First-principles data

chalcopyrite ZnSiAs2, at 1.5 GPa by PET-MAD-S 1.6 (machine-learned potential) → atomic volume 21.1 Å^3/atom
Sc3Bi2Se [Immm] by optB86b-vdW → atomic volume 24.5 Å^3/atom
HfZr2C [Cmmm] by r²SCAN → atomic volume 18.7 Å^3/atom
ordered Cd0.4Zn0.6S0.6Se0.4 [Imm2] by MACE-MPA-0+D3(BJ) (machine-learned potential) → atomic volume 23.0 Å^3/atom
FrCuO2 [Cmcm] by PBEsol → atomic volume 22.4 Å^3/atom
orthorhombic CsPbBr3 [Pnma], +1.6% uniaxial strain along [010] by PBEsol → atomic volume 36.8 Å^3/atom [observed: unstrained CsPbBr3 (Pnma): volume = 39.83 Å³/atom (diffraction)]
ordered TaW0.5Mo0.5 [Fm-3m] by MS2 → atomic volume 16.4 Å^3/atom
ordered Cs0.5Rb0.5H2N [Pm] by PBEsol → atomic volume 16.0 Å^3/atom
WNi3Ga2 [P4/mmm] by TPSS → atomic volume 12.3 Å^3/atom
CdHgSTe [R3m], -2.4% biaxial strain in the (10-10) plane by Stillinger-Weber (force field) → atomic volume 28.3 Å^3/atom
CaAuAgSi2 [F222] by PET-MAD-S 1.6 (machine-learned potential) → atomic volume 18.9 Å^3/atom
Y2Mn2IrRuGe4 [C222] by PBEsol → atomic volume 16.8 Å^3/atom
Nb3Al5As [C2] by PBEsol → atomic volume 16.2 Å^3/atom
Cu5Pb [R32] by PBEsol → atomic volume 13.6 Å^3/atom
PtAl3 [Pm-3m] by PBEsol → atomic volume 14.8 Å^3/atom
B4PAsSb2 [Pmm2], at 6 GPa by r²SCAN → atomic volume 14.6 Å^3/atom
TiSeTe [C2/m] by r2SCAN+rVV10 → atomic volume 24.8 Å^3/atom
La4NiPt3Si4 [C2], at 1 GPa by MACE-MPA-0 (machine-learned potential) → atomic volume 21.8 Å^3/atom
CdSe [Fm-3m] by r2SCAN+SOC → atomic volume 23.0 Å^3/atom [observed: CdSe (P63mc): volume = 28.05 Å³/atom (diffraction)]
ordered PbSnSe1.5Te0.5 [Pmmm] by r2SCAN+rVV10 → atomic volume 29.1 Å^3/atom
InGaSe2I2 [Cm], +1.5% biaxial strain in the (010) plane by PET-OMat-S+D3(BJ) (machine-learned potential) → atomic volume 33.3 Å^3/atom
SrCaPt2Ga [Imm2] by r²SCAN → atomic volume 22.4 Å^3/atom
ordered Sr0.5Ca0.5O [I41/amd] by PET-OMat-S+D3(BJ) (machine-learned potential) → atomic volume 15.5 Å^3/atom
Cs2Na2HgP2 [R-3m] by HSE06 → atomic volume 36.5 Å^3/atom